* CsNaHgS₂ (I4̄m2): r²SCAN (remark: without LO-TO splitting) top zone-centre optical mode 276 1/cm
* CaPtP (I4₁md): GGA-PBEsol (remark: without LO-TO splitting) top zone-centre optical mode 374 1/cm
* RbCu₂VS₄ (Ama2), +4.5% shear strain between [100] and [010]: HSE (remark: without LO-TO splitting) top zone-centre optical mode 495 1/cm
* Rb4ClBr3 (Pm-3m): optB88-vdW (remark: without LO-TO splitting) top zone-centre optical mode 108 1/cm
* AgAuS₂ (C2/m), +2% uniaxial strain along [100]: HSE06+D3(BJ) (remark: without LO-TO splitting) top zone-centre optical mode 351 1/cm
* CsLiCdO₂ (C2/m): MACE-MPA-0 (machine-learned potential) (remark: without LO-TO splitting) top zone-centre optical mode 459 1/cm
* Nb₆SnBi (Pm3̄): r²SCAN (remark: without LO-TO splitting) top zone-centre optical mode 199 1/cm
* Au2CrO2 (P-3m1): HSE (remark: without LO-TO splitting) top zone-centre optical mode 602 1/cm
* BaHfSb2O8 (C2/m): SevenNet-0+D3(BJ) (machine-learned potential) (remark: without LO-TO splitting) top zone-centre optical mode 820 1/cm
* In3GaPSb3 (R3m), at 0.5 GPa: GGA-PBEsol (remark: without LO-TO splitting) top zone-centre optical mode 299 1/cm
* ordered Mg₀.₂₅Cd₀.₇₅Te (Pmm2): GGA-PBEsol (remark: without LO-TO splitting) top zone-centre optical mode 251 1/cm
* SrAu₂ZnGa (I4̄m2): PET-OMat-S (machine-learned potential) (remark: without LO-TO splitting) top zone-centre optical mode 149 1/cm
* HfZr₂Cu (P4/mmm), +1.6% biaxial strain in the (001) plane: GGA-PBEsol (remark: without LO-TO splitting) top zone-centre optical mode 181 1/cm
* Ba4PBiO (I4mm), +1.5% shear strain between [100] and [001]: SevenNet-l3i5+D3(BJ) (machine-learned potential) (remark: without LO-TO splitting) top zone-centre optical mode 259 1/cm
* CdBr₂ (P3m1): rVV10 (remark: without LO-TO splitting) top zone-centre optical mode 174 1/cm
* H4NI (P4/nmm): rVV10 (remark: without LO-TO splitting) top zone-centre optical mode 3125 1/cm
* K2Na4BiAs (Pmm2): HSE (remark: without LO-TO splitting) top zone-centre optical mode 205 1/cm
* ZnGeP2 (P-4m2): r²SCAN (remark: without LO-TO splitting) top zone-centre optical mode 379 1/cm [measured: ZnGeP2 (I-42d): highest zone-centre phonon 399 cm⁻¹ (optical phonon spectroscopy)]
* TiPdSi (P63mc): GGA-PBEsol (remark: without LO-TO splitting) top zone-centre optical mode 345 1/cm
* Sr₃TiAl₂O₉ (P3̄m1), +0.5% biaxial strain in the (0001) plane: GGA-PBEsol (remark: without LO-TO splitting) top zone-centre optical mode 744 1/cm
* ScLaYAg (P4mm): optPBE-vdW (remark: without LO-TO splitting) top zone-centre optical mode 157 1/cm
* Mg₂Rh₃In (Cmmm), -2.25% uniaxial strain along [100]: GGA-PBEsol (remark: without LO-TO splitting) top zone-centre optical mode 323 1/cm
* Ta₃W₂Co (P4/mmm), on the lattice of Ta3W2Mo: SevenNet-l3i5 (machine-learned potential) (remark: without LO-TO splitting) top zone-centre optical mode 155 1/cm
* GaSc₂In₃N₆ (P3m1): PET-OMat-S (machine-learned potential) (remark: without LO-TO splitting) top zone-centre optical mode 585 1/cm